DFT results

* PdRu8 (I4/mmm): WC electronic DOS in a window of about ±0.2 eV centered on the Fermi energy 1.074 states/eV per atom
* In4Sn4BiSb3 (P3m1): MS0 electronic DOS in a window of about ±0.4 eV centered on the Fermi energy 0.421 states/eV per atom
* SbNO2F6 (Cmmm), pressure: 4 GPa: rMS-RPBEl calculated lowest direct band-gap energy E_dir 4.235 eV
* Cu2NbVO6 (R3): SevenNet-l3i5+D3(BJ) (machine-learned potential) average volume per atom 11 Å³ per atom
* Sr2SnTe3 (P-3m1), keeping the Ca2SnTe3 lattice: DFT-r2SCAN mean nearest-neighbour (NN) spacing 3.183 angstrom, average distance from the Sr site to its 6 nearest neighbors 3.229 angstrom
* C6H9N3S2 (P2_1), pressure: 0.5 GPa: rVV10 a 5.984 angstrom, cell length b 7.101 angstrom, unit cell dimension c 10.24 angstrom, density 1.430 g/cm³, mean nearest-neighbour (NN) spacing 1.186 angstrom, shortest C nearest-neighbour distance 1.084 angstrom
* TlLi2BiCl6 (R-3), pressure: 1 GPa: DFT-PBEsol hole effective mass (harmonic mean over directions) 0.682 m₀
* Mg3Lu4Al (P4/mmm), (001)-plane biaxial strain: +2.4%, cell clamped out of plane: DFT (LDA) electronic DOS in a window of about ±0.2 eV centered on the Fermi energy 0.887 states/eV per atom
* Ga2BNAs2 (P3m1): vdW-DF2 electronic DOS in a window of about ±0.4 eV centered on the Fermi energy 0.126 states/eV per atom
* TaV2Rh3Ni6 (C2/m): DFT-PBEsol calculated bandgap 0.0 eV
* PtSn4 (Ccce), +0.5% uniaxial strain along [100]: DFT-PBEsol electronic DOS in a window of about ±0.2 eV centered on the Fermi energy 0.314 states/eV per atom, ΔE vs. the undeformed cell 0.205 meV per atom, uniaxial stress (tension positive) 0.587 GPa
* NaCl-type HgTe, pressure: 3 GPa: MACE-MPA-0 (machine-learned potential) average volume per atom 28 Å³ per atom; vs measured: HgTe (F-43m) at ambient pressure: volume = 33.70 Å³/atom (diffraction)
* MoCo4Al5 (P4/mmm), +2.4% biaxial strain in the (001) plane, other dimensions held: r2SCAN+SOC electronic DOS in a window of about ±0.2 eV centered on the Fermi energy 0.614 states/eV per atom, ΔE vs. the undeformed cell 18.44 meV per atom, average of the two in-plane principal stresses (tension taken as positive) 9.678 GPa
* Sc3Ga (Pm-3m): DFT-r2SCAN formation enthalpy -0.3 eV/atom
* ZrSn2S2Se4 (Cm), pressure: 1 GPa: r2SCAN+D3(BJ) calculated lowest direct band-gap energy E_dir 0.970 eV
* Ru2TiNiAl4 (P4mm): DFT-HSE06 electronic DOS in a window of about ±0.2 eV centered on the Fermi energy 0.312 states/eV per atom